Task: estimate the DFT-PBEsol result for Ga4BAs5 (I-4m2) (on the lattice of Ga4BP5).
Answer: lowest optical phonon at the zone centre (negative if imaginary) 38.46 cm⁻¹

Q: What does DFT (r2SCAN) give for monoclinic SiGeO$_{4}$ (Cc) (-0.8% biaxial strain in the (001) plane) (remark: without LO-TO splitting)?
A: The highest zone-center phonon frequency is 1120 cm-1.

Q: What does DFT (r2SCAN) give for orthorhombic Ba$_{2}$SiO$_{4}$ (Fddd)?
A: The lowest optical phonon at the zone centre (negative if imaginary) is 31.60 cm⁻¹, the mean electronic relative permittivity is 3.129 and the long-wavelength refractive index (mean over directions) is 1.769.
As measured, Ba2SiO4 (Pnma) has a refractive index of 1.83 (at 589 nm, greatest principal value, immersion).

Task: estimate the PET-OMat-S (machine-learned potential) result for Mo3CuAl2 (P2/m).
Answer: volume 14.9 Å³/atom

Task: estimate the revTPSS result for orthorhombic SnGe$_{3}$ (Cmcm) (remark: doubtful: it includes the strain energy of another functional's geometry).
Answer: formation energy 0.03 eV/atom

Task: estimate the MACE-MPA-0 (machine-learned potential) result for tetragonal LaRuAsO (P4/nmm).
Answer: formation energy -1.96 eV/atom

Task: estimate the DFT (r2SCAN) result for monoclinic Cu$_{2}$GeS$_{3}$ (-0.8% uniaxial strain along [001]).
Answer: energy relative to the unstrained cell 0.352 meV/atom and uniaxial stress, positive in tension -0.770 GPa

Q: What does MACE-MPA-0 (machine-learned potential) give for orthorhombic TaAl$_{2}$W$_{6}$Ti$_{3}$ (Imm2)?
A: The bulk modulus is 198 GPa.

Q: What does DFT (LDA) give for cubic AgBC$_{4}$N$_{4}$ (P$\bar{4}$3m) (-3% uniaxial strain along [001], other dimensions held)?
A: The energy relative to the unstrained cell is 3.109 meV/atom and the uniaxial stress, positive in tension is -1.868 GPa.

Q: What does DFT-PBEsol give for cubic HfIrCuIn (F$\bar{4}$3m)?
A: The formation energy is -0.41 eV/atom.

Task: estimate the DFT-PBEsol result for cubic MgZrIrNi (F$\bar{4}$3m).
Answer: lowest optical phonon at the zone centre (negative if imaginary) 133.6 cm⁻¹

Q: What does AM05 give for orthorhombic HfTaW$_{2}$Si$_{2}$ (Fmm2)?
A: The formation energy is -0.44 eV/atom.

Task: estimate the PET-MAD-S 1.6+D3(BJ) (machine-learned potential) result for HgMg3S4 (R3m) (remark: without LO-TO splitting).
Answer: highest zone-center phonon frequency 402 cm-1

Task: estimate the DFT (r2SCAN) result for LaHg3Si (Fmm2).
Answer: density of states within about 0.4 eV of the Fermi level 0.331 states/eV per atom and highest zone-centre vibration of the computed cell 311.6 cm⁻¹

Q: What does DFT-PBEsol give for Cs4Br3I (Cmmm)?
A: The mean electronic relative permittivity is 2.715 and the long-wavelength refractive index (mean over directions) is 1.648.

Q: What does DFT-PBEsol give for tetragonal NbAuAl$_{2}$ (P4/mmm) (-1% biaxial strain in the (100) plane)?
A: The theoretical band gap is 0.00 eV.

Task: estimate the PET-OMat-S (machine-learned potential) result for Sn4SSeTe2 (R-3m) (at 6 GPa).
Answer: volume 26.5 Å³/atom

Task: estimate the PBEsol+D3(BJ) result for trigonal BS (P$\bar{3}$m1).
Answer: lowest optical phonon at the zone centre (negative if imaginary) 202.6 cm⁻¹

Q: What does PET-OMAD-S (machine-learned potential) give for KCl2 (C2/m)?
A: The lowest optical phonon at the zone centre (negative if imaginary) is 41.27 cm⁻¹.

Q: What does hybrid DFT (HSE06) give for hexagonal NbCu$_{2}$Al (P6$_{3}$/mmc)?
A: The theoretical band gap is 0.00 eV.

Q: What does hybrid DFT (HSE06) give for monoclinic CaMgFe$_{4}$O$_{6}$ (C2/m)?
A: The highest zone-centre vibration of the computed cell is 531.6 cm⁻¹ and the largest spin moment on one atom is 3.605 μB.

Task: estimate the DFT-PBEsol result for monoclinic Ba$_{2}$Ag$_{2}$Bi$_{2}$SeS$_{5}$ (Pm).
Answer: volume 25.7 Å³/atom

Task: estimate the DFT (r2SCAN) result for monoclinic CdHgSe$_{2}$ (Cm) (+1.5% biaxial strain in the (001) plane) (remark: without LO-TO splitting).
Answer: highest zone-center phonon frequency 177 cm-1

Task: estimate the DFT (r2SCAN) result for orthorhombic In$_{2}$Ga$_{2}$AsSb$_{3}$ (Pmm2) (+1% biaxial strain in the (100) plane).
Answer: energy relative to the unstrained cell 2.006 meV/atom and mean in-plane stress, positive in tension 1.049 GPa